## trigonal W$_3$TiV$_2$C$_6$ (P3m1)
r2SCAN+SOC results
energy of formation: -0.3 eV/atom

## Mg3La3AlGa2Si3 (C2)
PET-OMat-S (machine-learned potential) results
bulk modulus: 56 GPa

## trigonal PtRh$_2$ (P$\bar{3}$m1), with the lattice vectors of PtPd$_2$
DFT (PBEsol) results
calculated band gap: 0.0 eV

## monoclinic FeCr$_2$S$_4$ (C2/m)
HSE06 hybrid DFT results
volume: 13 Å³/atom
experimental value: FeCr2S4 (Fd-3m): volume 17.85 Å³/atom (diffraction)